First-principles data

MgCdZn2O4 (magnesium cadmium zinc oxide) in #156, 2 + 2 superlattice by PBEsol (remark: doubtful: the gap is so narrow that the bands may be crossed or inverted) => theoretical band gap 0.02 eV
Ga3AlP2SbAs in #6, 2 + 2 superlattice by r²SCAN => mean distance from Sb to its 4 nearest neighbours 2.586 Å, mean distance from As to its 4 nearest neighbours 2.455 Å
α-Zr in P63/mmc by PBE => volume 23.4 Å³ per atom [experimental value: volume 23.28 Å³/atom (diffraction)]
HfZrSO in #156, 1 + 1 superlattice by PBE => formation energy -1.85 eV per atom
LuTlPI, 2D form, two layers, parallel, Tl over Lu by rVV10 (remark: doubtful) => electron affinity 4.05 eV
InTe (indium monotelluride), 2D form, two layers, turned 180°, Te over a hollow by LDA => ionization potential 4.99 eV
intermetallic PdCo4 in #12 by PBEsol => mean distance from Pd to its 12 nearest neighbours 2.567 Å
intermetallic MnFeCo2Ni2 in #99, 1 + 1 superlattice by PBEsol (remark: doubtful) => net magnetic moment 0.86 μB per atom
HfScN2 in P4/mmm, 3 + 3 superlattice by LDA => density of states within about 0.4 eV of the Fermi level 0.194 states/eV per atom
NbSiCSn in #31 by SCAN => formation energy 0.19 eV per atom
PdNiSiGe in #6, 1 + 1 superlattice by PBE => mean distance from Ge to its 8 nearest neighbours 2.581 Å, mean distance from Si to its 8 nearest neighbours 2.572 Å
Mg2SnSiO6 in #146 by PBEsol (remark: doubtful) => hole mass (harmonic mean over directions) 2.277 m_e
Nb4CNO2 in R-3m, 2 + 2 superlattice by PBEsol => formation energy -1.35 eV per atom
SrMnO3 (strontium manganite) in #194 by r²SCAN => formation energy -2.58 eV per atom
In3GaTe2S2 in #156 by SCAN => mean electron effective mass 0.14 electron masses
PbBr2 (lead bromide), 2D form by rev-vdW-DF2 => theoretical smallest direct gap 3.163 eV